Simulation summary

formula & symmetry & system & theory & remark & result & experiment \\
\hline
Ge2BiSb3Te8 & Cm & -2.4% uniaxial strain along [100] & PBEsol & - & longest Ge–X distance (X = first-shell neighbor) 3.431 Å; mean strain normal to the load axis 0.643 % & - \\
YSi$_{2}$ & P6/mmm & - & LDA & - & volume 18.2 Å³/atom & volume 17.71 Å³/atom (diffraction) \\
cubic double perovskite MgSr$_{2}$TeO$_{6}$ & Fm-3m & - & PBEsol & - & volume 12.4 Å³/atom & - \\
InAlO3 & P63/mmc & -0.5% uniaxial strain along [0001] & PBEsol & - & minimum optical phonon frequency ω$_{min}$ at the Γ point (imaginary modes negative) 91.62 1/cm; ⟨ε$_{∞}$⟩ 3.948; isotropically averaged refractive index n(λ → ∞) 1.987; birefringence (n$_{e}$ − n$_{o}$) -0.053 & - \\
InGaNAs & R3m & - & PBE & - & volume 19.7 Å³/atom & - \\
TiMoSi$_{4}$ & Amm2 & - & PBE & - & density of states within about 0.2 eV of the Fermi energy 0.582 states/eV per atom & - \\
GeSb2S4 & I-4m2 & - & PET-OMAD-S (machine-learned potential) & - & minimum optical phonon frequency ω$_{min}$ at the Γ point (imaginary modes negative) -146.1 1/cm & - \\
Ba$_{2}$HfTiO$_{6}$ & Fm-3m & - & PBEsol & - & average electron effective mass 0.61 m0 & - \\
In4TeSeS2 & Fmm2 & - & r²SCAN & - & a-axis lattice constant 6.830 Å; lattice parameter b 11.57 Å; lattice constant c 11.65 Å; crystal density 5.265 g/cc; mean nearest-neighbor separation 2.767 Å & - \\
Sc$_{3}$B$_{5}$As$_{8}$ & Pm & lattice parameters set to Al$_{3}$B$_{5}$As$_{8}$ values & PBEsol & - & mean nearest-neighbor separation 2.116 Å; average Sc-site bond length (first coordination sphere) 2.577 Å & - \\
In$_{2}$AlSb$_{3}$ & P3m1 & - & rSCAN & doubtful: it includes the strain energy of another functional's geometry & formation energy from the elements -0.24 eV/atom & - \\
CuAlTi$_{2}$O$_{6}$ & R3 & +2.4% equibiaxial strain in (0001) & r2SCAN+D3(BJ) & - & energy relative to the unstrained structure 15.91 meV atom⁻¹; average in-plane normal stress (+ tensile, − compressive) 10.74 GPa & - \\
Bi2Te2Se & - & sheet & PBE & without LO-TO splitting & ω$_{max}$(Γ) 152 1/cm & - \\
Cd$_{3}$Zn$_{2}$S$_{5}$ & I4/mmm & - & SevenNet-l3i5 (machine-learned potential) & - & volume 19.3 Å³/atom & - \\
TiSi$_{5}$C$_{6}$ & P3m1 & +0.5% axial strain in the [11-20] direction & PET-OMat-S (machine-learned potential) & - & energy relative to the unstrained structure 0.315 meV atom⁻¹; uniaxial stress σ (positive in tension) 1.872 GPa & - \\
Nb2TiTaO8 & Pmmm & on the lattice of Nb2TiVO8 & PBE & - & density of states within about 0.4 eV of the Fermi energy 0.512 states/eV per atom & - \\